Calculated properties

Formula & Symmetry & System & Functional & Remark & Highest-frequency Γ mode without LO–TO splitting [cm-1] & measured \\
\hline
rhombohedral MgCaO2 & R-3m & same cell size and shape as MgCdO2 & DFT (PBEsol) & without LO-TO splitting & 525 & - \\
rhombohedral barium titanate & R3m & pressure: 8 GPa & DFT (PBEsol) & without LO-TO splitting & 504 & BaTiO3 (R3m) at ambient pressure: highest zone-centre phonon 522 cm⁻¹ (single crystal, Raman scattering) \\
monoclinic zirconium triselenide & P21/m & +1% axial strain in the [010] direction & r²SCAN+D3(BJ) & without LO-TO splitting & 303 & unstrained ZrSe3 (ZrSe3 type, P21/m): highest zone-centre phonon 302 cm⁻¹ (Ag mode, Se-Se pair stretch, Raman) \\
Nb2W & I4/mmm & - & DFT (PBEsol) & without LO-TO splitting & 233 & - \\